Calculated properties

BaCd2N2 in P-3m1 by GGA-PBEsol => volume 17.4 Å³/atom
YSc2InN4 in Pmm2 by r²SCAN => volume 12.6 Å³/atom
ZnCdSe2 in Cmmm by AM05 => volume 26.8 Å³/atom
NbS in P-6m2 by PET-OMAD-S (machine-learned potential) => volume 15.2 Å³/atom; vs experiment: volume = 15.55 Å³/atom (diffraction)
Zr3Ga in Pmmn by PET-OMAD-S (machine-learned potential) => volume 20.1 Å³/atom
Zr4Al in I4/m by r²SCAN => volume 21.7 Å³/atom
MgZnS2 in I-42d, uniaxial strain ε = +3% along [110] by vdW-DF-cx => volume 21.8 Å³/atom
ZnIn4P4Se in R3m by LDA => volume 24.4 Å³/atom
CaZnO2 in P3121 by optB86b-vdW => volume 13.9 Å³/atom
HgSe in Cmc21 by r²SCAN => volume 29.6 Å³/atom; vs experiment: HgSe (F-43m): volume = 28.15 Å³/atom (diffraction)
InAl2NP2 in Imm2, +3% isotropic strain within the (001) plane by r²SCAN => volume 18.7 Å³/atom
Ti5Si in R32 by HISS => volume 15.9 Å³/atom